## zinc sulfide ZnS (space group P63mc), at 5 GPa
r²SCAN results
electron band mass: 0.20 m0
experimental value: ZnS (F-43m) at ambient pressure: electron mass 0.2 m_e (infrared cyclotron resonance in pulsed fields)

## Zn2HgN6F6 (space group C2/m)
HSE06 results
calculated band gap: 5.30 eV

## ruthenium phosphide RuP4 (space group C2221)
MACE-MPA-0 (machine-learned potential) results
mean atomic volume: 15.6 A^3/atom
experimental value: RuP4 (P-1): volume 15.44 Å³/atom (diffraction)

## indium fluoride InF3 (space group R-3c), -3% biaxial strain in the (0001) plane
r²SCAN results
remark: doubtful: the pseudopotential, basis or grid may have caused an error
mean atomic volume: 14.0 A^3/atom
experimental value: unstrained InF3 (R-3c): volume 15.19 Å³/atom (diffraction)

## Sr2HfTiO6 (space group I4/m), +4.5% shear strain between [001] and [110]
r²SCAN results
electron band mass: 0.79 m0

## calcium chloride CaCl2 (space group Pnma)
HSE06 results
calculated band gap: 7.06 eV
experimental value: CaCl2 (Pnnm): band gap 10.5 eV (single crystal, XPS and quantum yield)

## La4CuO7 (space group C2/m), at 5 GPa
WC results
average DOS within approximately ±0.4 eV of the Fermi level: 0.062 states/eV per atom

## V-Ir-Mn compound V2Ir5Mn (space group Amm2)
PBEsol results
average DOS within approximately ±0.2 eV of the Fermi level: 0.621 states/eV per atom
degree of spin polarisation around EF: -23.03 %
highest spin magnetic moment among all atomic sites: 1.806 Bohr magnetons